Calculated properties

Compound & Space group & Case & Functional & Remark & Mean atomic volume [Å3/atom] & experimental value \\
\hline
tetragonal Sc6In2CN & P4/mmm & - & r2SCAN meta-GGA & - & 18.3 & - \\
hexagonal PuS (plutonium monosulphide) & P63/mmc & wurtzite starting geometry & SOGGA & - & 25.3 & PuS (Fm-3m): volume = 21.14 Å³/atom (diffraction) \\
hexagonal ZrPdSi & P-62m & - & r2SCAN meta-GGA & - & 16.5 & - \\
rhombohedral TaNb3Mo3Al & R3 & - & r2SCAN meta-GGA & - & 16.8 & - \\
monoclinic Sc5InN6 & P2/m & - & r2SCAN meta-GGA & - & 11.7 & - \\
rhombohedral CaS2C2O6F6 & R-3 & - & r2SCAN+D3(BJ) & doubtful: the pseudopotential, basis or grid may have caused an error & 14.5 & - \\
monoclinic CI3F3Si & C2/m & - & SevenNet-l3i5+D3(BJ) (machine-learned potential) & - & 27.9 & - \\
triclinic C3H3N7O3 & P-1 & - & PET-MAD-S 1.6+D3(BJ) (machine-learned potential) & - & 10.7 & volume = 10.86 Å³/atom (150 K, diffraction) \\